First-principles data

Within r2SCAN meta-GGA, Ti₃Ru₈B₆ (#55) (ISPIN = 1) is found to have an E_form of -0.6 eV atom⁻¹.

Within r2SCAN meta-GGA, a MnAl₂(13-1) slab (#15) is found to have a specific surface energy of 1.2 J m⁻².

VSbO4Se (P21) was studied in r²SCAN+U+rVV10, where its volume equals 14 Å³ per atom.

Within DFT (PBEsol), ThZr5Ni2 (Amm2) is found to have a mass density of 8.27 g/cm³, an energy relative to competing phases of 42 meV/atom and a DOS at EF of 1.28 per eV per atom.

CrGa4Ge (C2/m) was studied in r2SCAN meta-GGA, where its mass density equals 5.99 g/cm³, its energy relative to competing phases equals 52 meV/atom, its atomisation energy per atom equals 3.16 eV atom⁻¹ and its DOS at EF equals 0.14 per eV per atom.

Within r2SCAN meta-GGA, Ca₄MgAgSi₂ (#140) is found to have a G of 23.5 GPa and a modulus of elasticity of 60.5 GPa.

SrLa2MnO6 (P21/m) was studied in HSE06 hybrid DFT, where its theoretical band gap equals 2.6 eV.

Cu2VO5 (P-1) was studied in HSE06 hybrid DFT, where its theoretical lowest direct bandgap equals 2.18 eV and its mass density equals 4.79 g/cm³.

Within r2SCAN meta-GGA, corundum-type Co₂O₃ is found to have a volume of 8 Å³ per atom.

Within r2SCAN meta-GGA, a BaMgS₂(203) slab (#62) is found to have a specific surface energy of 0.6 J m⁻².

GeAs2 (P-421m) (no spin) was studied in r²SCAN+rVV10, where its theoretical lowest direct bandgap equals 1.44 eV. Measurements on GeAs2 (Pbam) find a band gap of 1.06 eV.

Within HSE06 hybrid DFT, BaMgFe₄O₈ (#162) is found to have a net spin moment of 0.0 μB per atom.

Within r2SCAN meta-GGA, a FeSi(011) slab (#14) is found to have a specific surface energy of 1.9 J m⁻².

HfIr₁₂In₃B₂ (#115) was studied in r2SCAN meta-GGA, where its B0 equals 277 GPa.

Ag6SnF12 (R-3) was studied in r2SCAN meta-GGA, where its E_form equals -1.6 eV atom⁻¹.

Within r²SCAN+rVV10, Ca₆MnBi₃N₂ (#139) (remark: the magnetic order is undecided) is found to have a max. atomic moment of 3.48 μB, a magnetization of 0.17 T, an abs(P(EF)) of 43 % and an E(lowest non-FM order) − E(FM) of 2 meV per magnetic atom.

Li₆LaAs₃ (#160) was studied in r2SCAN meta-GGA, where its E_form equals -1.0 eV atom⁻¹.

a FeNiSbAs(121) slab (#31) was studied in r2SCAN meta-GGA, where its specific surface energy equals 0.8 J m⁻².

Within r2SCAN meta-GGA, CaSc₂Si₂ (#62) is found to have a volume of 23 Å³ per atom.

TmFePd6 (P4/mmm) was studied in r2SCAN meta-GGA (remark: 4f moments left out), where its max. atomic moment equals 3.62 μB, its abs(P(EF)) equals 34 % and its E(lowest non-FM order) − E(FM) equals 64 meV per magnetic atom.

CuNbO₃(CO₂) (#4) was studied in r²SCAN+rVV10, where its net spin moment equals 0.0 μB per atom.

Within r²SCAN+U, CoCrZrO₅ (#14) is found to have an E_form of -2.5 eV atom⁻¹.

Ni₂Pd₅Zn (#139) was studied in r2SCAN meta-GGA, where its net spin moment equals 0.4 μB per atom.

Ga6S11 (P1) (no spin) was studied in r²SCAN+rVV10, where its volume equals 22 Å³ per atom.